First-principles data

r2SCAN predicts that Sr2Tl5In (space group Amm2) has a net spin moment of 0.0 μ_B/atom.

r²SCAN+rVV10 gives Cs2Ag3Br7 (space group Pm) a computed E_g of 1.1 eV.

r²SCAN+rVV10 predicts that AlGeS3 (space group R-3) has an electron effective mass of 0.62 mₑ.

r2SCAN predicts that AuThN (space group P4/nmm) has a theoretical density of 12.07 g/cc, an energy relative to competing phases of -10 meV/atom, an energy of cohesion of 6.14 eV/atom and a total density of states (TDOS) at E_F of 0.03 per eV per atom.

r2SCAN predicts that KLaGeS4 (space group P2_1) has a theoretical density of 3.32 g/cc, an energy relative to competing phases of -34 meV/atom and an energy of cohesion of 4.43 eV/atom.

PBEsol predicts that LaTh2 (space group P4/nmm) has a theoretical density of 10.64 g/cc and a total density of states (TDOS) at E_F of 1.29 per eV per atom.

r2SCAN predicts that Sc3Ru3BAs2 (space group P-62m) has a lowest intraband plasma frequency over all polarization directions of 1.07 eV, a largest principal value of the plasma frequency tensor of 4.56 eV, an RMS Fermi velocity v_F,rms of 4.72 10⁵ m/s, a resistivity–MFP product of 32.0 10⁻¹⁶ Ω m², a best-axis resistivity scaling figure of merit ρ_0 × λ of 12.2 10⁻¹⁶ Ω m² and a resistivity–mean free path product along the least favorable axis of 172.4 10⁻¹⁶ Ω m².

r²SCAN, of the electrons alone, at long wavelengths predicts that Lu2GeTe4 (space group Fd-3m) has a birefringence of 0.000 and a refr. index of 3.549.

linear response in r²SCAN predicts that Ca3InN (space group Pm-3m) has a λ_ep of 0.30.

strained cells' levels (r²SCAN, without spin-orbit coupling) gives ZnBe4S5 (space group I-4) (temperature: 300, bands: hse06, carriers: holes, doping: 19) a hole deformation potential of 1.7 eV.

r2SCAN predicts that CaBO2(OH) (space group P21) has a static ε_r of 7.

PBEsol gives Li5AuN2 (space group P-3m1) (element: Li) a Li EFG V_zz of -0.576 10²¹ V/m², a field-gradient asymmetry (V_xx − V_yy)/V_zz at the Li nucleus of 0.00, a ⁷Li quadrupolar coupling constant of 0.558 MHz and a ⁷Li NQR frequency of 0.279 MHz.

r2SCAN predicts that KLi2CuF5 (space group Amm2) has a heat of formation of -2.7 eV/atom.

PBEsol, harmonic predicts that CaPb3Br8 (space group Pm-3m) has a lowest non-acoustic phonon frequency at Γ using the PBEsol functional (negative values denote imaginary modes) of -11 cm^-1, a highest zone-centre vibrational frequency in PBEsol neglecting LO–TO splitting of 136 cm^-1, a min ω_ph(q) over cell-doubling q (PBEsol, < 0 if imaginary) of 19 cm^-1, a PBEsol frequency of the most unstable phonon mode (negative, or 0 if no mode is unstable) of -11 cm^-1 and a maximum lattice vibrational frequency at the PBEsol level of 166 cm^-1.

the Bethe-Salpeter equation (on r²SCAN's bands) gives Rb4AuCl3 (space group P4/mmm) a BSE binding energy of the lowest singlet exciton of 1.009 eV, a splitting between the lowest singlet and the lowest bright exciton of 0.000 meV, a total oscillator strength per unit volume of the lowest-energy bright exciton of 2.05 per nm³, a first bright exciton's oscillator strength in its most strongly absorbed polarisation of 6.1 per nm³ and an E(S_1) − E(T_1) of 605.1 meV.

an optimally tuned hybrid (PBE-based) gives Li5OBr3 (space group Immm) an optimally tuned short-range exact-exchange fraction of 33.7 % and a Wannier spread Ω of the orbital used for tuning of 0.99 Å².

r²SCAN+rVV10 gives NaTlCl2 (space group Fd-3m) a lowest optical phonon frequency of 32 cm^-1, a frequency of the softest polar mode of 70 cm^-1 and a width of the range with a negative dielectric constant within the 30–330 cm⁻¹ window of 85 cm^-1.

DD-r²SCANH with spin-orbit coupling gives LaTe2O5Cl (space group Amm2) a DD-r²SCANH direct–fundamental gap difference E_g,dir − E_g of 0.23 eV.

r2SCAN gives δ′-LiAl3 (space group Pm-3m) an electron-phonon-coupling-weighted log-average phonon energy of 27.0 meV, a London magnetic penetration depth of the defect-free crystal from r2SCAN of 26 nm, a clean-limit coherence length (r2SCAN) of 4497 nm and a λ_ep⟨(ħω)²⟩ with the r²SCAN functional of 340 meV².

phonons alone in r²SCAN, at 300 K predicts that KRh2B2 (space group I4/mmm) has a mean free path of conduction electrons at room temperature with the r2SCAN meta-GGA of 11.1 nm.

HSE06 predicts that Ba2CaB6O12 (space group R-3) has a computed E_g of 6.7 eV. As measured, it has an optical gap of 6.97 eV (single crystal, UV transmission cutoff).

r²SCAN+rVV10 predicts that NICl (space group C2/m) has a heat of formation of -0.1 eV/atom.

HSE06 predicts that Zr3PdPt2Sn3 (space group P3m1) has a computed E_g of 1.1 eV.

rev-vdW-DF2 predicts that scheelite-type NaIO4 (space group I41/a) has a computed E_g of 1.8 eV.